When Be3Hg3SeTe5 in #156 is calculated with DFT-r2SCAN, the length of lattice vector a is 4.241 Å, the unit cell dimension c is 21.43 Å, the crystal density is 6.695 g/cm³, the mean nearest-neighbour (NN) spacing is 2.521 Å, the shortest Se–neighbor distance in the first coordination shell is 2.214 Å and the longest Se–X distance (X = first-shell neighbor) is 2.214 Å.

We ran DFT-PBEsol on RuPtAgAl in #216 and found that its magnetization M is 0.2 Bohr magnetons per atom.

We ran MACE-MPA-0 (machine-learned potential) on W3Co3Al2 in #155 and found that its atomic volume is 13 Å3/atom.

We ran DFT-r2SCAN on Cs2SiH6 in #225 (ε = +2% along [001], all other strain components zero) and found that its strain energy is 0.410 meV/atom and its σ (uniaxial, tension positive) is 0.555 GPa.

When Y2SnTe4 in #8 (at 1.5 gigapascals) is calculated with revM06, the calculated minimum direct energy gap is 2.402 eV.

When unstrained Cs2PtI6 (Fm-3m) is measured, the optical gap is 1.3 eV (powder, UV-vis-NIR with integrating sphere). We ran HSE06@PBE on Cs2PtI6 in Fm-3m (+0.75% biaxial strain in the (111) plane) and found that its calculated minimum direct energy gap is 1.333 eV.

When C4H6N4O4 in #148 (at 6 gigapascals) is calculated with r2SCAN+D3(BJ), the lowest optical phonon frequency at Γ (imaginary shown as negative) is 56.79 cm^-1.

When NaAu3GeTe4 in #215 is calculated with DFT-r2SCAN, the atomic volume is 31 Å3/atom.

When NpCuSbO in P4/nmm (+5.4% shear strain between [110] and [001]) is calculated with MVS, the magnetization M is 0.8 Bohr magnetons per atom.

We ran DFT-PBEsol on Y2CoNi3Si4 in #115 (ε_biax = +1% in the (100) plane) and found that its atomic volume is 15 Å3/atom.

When Pd8Cu in #139 is calculated with DFT-HSE06, the DOS near EF (about ±0.2 eV) is 0.877 states/eV per atom.

We ran AM05+U on Sr2ZrTiO6 in #123 (remark: doubtful) and found that its electron effective mass is 0.72 m_0.

We ran DFT-r2SCAN on HfTi2S4Se2 in #164 (remark: doubtful: it includes the strain energy of another functional's geometry) and found that its formation energy from the elements is -1.5 eV per atom.

In the lab, MgY (Pm-3m) shows a volume of 27.37 Å³/atom (diffraction). When B2 MgY is calculated with DFT-HSE06, the atomic volume is 28 Å3/atom.

When Mo5Ru3Ni2 in Cm (at 10 GPa) is calculated with DFT-HSE06, the atomic volume is 13 Å3/atom.

We ran evGW@r2SCAN on Ba2HgAs2 in Cmc21 (-2.4% biaxial strain in the (001) plane, other dimensions held) and found that its calculated band-gap energy is 0.5 eV.